Calculated properties

In experiments on FeAsO4 (P21/c), the formation enthalpy is -899 kJ/mol (298.15 K, calorimetry). r2SCAN+U gives FeAsO4 (C222_1) an E_form of -1.50 eV/atom.
r2SCAN predicts that Ba2PdIrO6 (Fm-3m) has a maximum local magnetic moment of 1.12 μB, a magnetic polarization J of 0.00 T and an energetic preference for ferromagnetism over the lowest-lying alternative ordering of -52 meV per magnetic atom.